Calculated properties

| Formula | Symmetry | experiment | Theory | Remark | Total magnetic moment per atom [μ_B/atom] |
|---|---|---|---|---|---|
| BaBi2 | P21/m | - | r2SCAN+rVV10 | - | 0.00 |
| NiPdP2S2 | P21 | - | r2SCAN | - | 0.00 |
| SnFe₃ | Pm-3m | SnFe3 (P63/mmc): net moment 1.7 μB/atom (at 2 K, by SQUID magnetometry, on a single crystal) | r2SCAN | - | 1.98 |
| magnesium metasilicate (MgSiO₃) | Pnma | - | PBE | - | 0.00 |
| HfTi2Mo2 | R-3m | - | PBE | - | 0.00 |
| Gd4O2N3H | R3m | - | r2SCAN | - | 0.00 |
| K₂CsAs₇ | P2₁ | - | r2SCAN | - | 0.00 |
| Ti5P3H | P63/mcm | - | r2SCAN | - | 0.19 |
| La2Pt2InH2 | P4/mbm | - | r2SCAN | - | 0.00 |
| NaBeH3 | P21 | - | r2SCAN | - | 0.00 |
| WVO₄ | I4₁md | - | r2SCAN+rVV10 | - | 0.50 |
| Sn2Sb2Te5 | P3m1 | - | rev-vdW-DF2 | - | 0.00 |
| B2 ScZn | Pm-3m | - | r2SCAN | - | 0.00 |
| Mo₂VO₆ | P4₂/mnm | - | r2SCAN | - | 0.00 |
| tungsten diselenide (WSe₂) | C2/m | - | r2SCAN+rVV10 | - | 0.00 |
| TlLaF6 | C2/m | - | r2SCAN | - | 0.00 |
| tetragonal cesium lead triiodide | - | - | r2SCAN+rVV10 | - | 0.00 |
| Ru₂PbO₆ | P-31m | - | r2SCAN | - | 0.00 |
| CuSm₂RbSe₄ | Cmcm | - | r2SCAN | 4f moments left out | 0.00 |
| In₂HgPbSe₄ | I422 | - | HSEsol | - | 0.00 |
| RhNa₃Te₆ | R-3c | - | r2SCAN+rVV10 | - | 0.00 |
| GaMn₃N₃ | Cm | - | r2SCAN | - | 0.00 |
| AgTl₂AsSe₄ | I-42m | - | r2SCAN+rVV10 | - | 0.00 |
| Li2Nb3S6 | R3m | - | r2SCAN | - | 0.00 |
| PtMnO₂ | C2/m | - | r2SCAN | - | 0.00 |
| ZrB | Pbam | - | PBE | - | 0.00 |
| FeCo₃O₄ | P2₁ | - | r2SCAN+U | - | 0.12 |
| Zr2NiGa8 | P4/mmm | - | r2SCAN | - | 0.00 |
| Ta₂Hf₄N₅ | R-3m | - | r2SCAN | - | 0.00 |
| Pt₂SrGe₂ | I4/mmm | - | r2SCAN | - | 0.00 |
| lithium gallium sulfide (LiGaS₂) | P3₁21 | - | r2SCAN+rVV10 | - | 0.00 |
| Be₂FeP₂O₈ | C2 | - | r2SCAN+U | the magnetic order is undecided | 0.31 |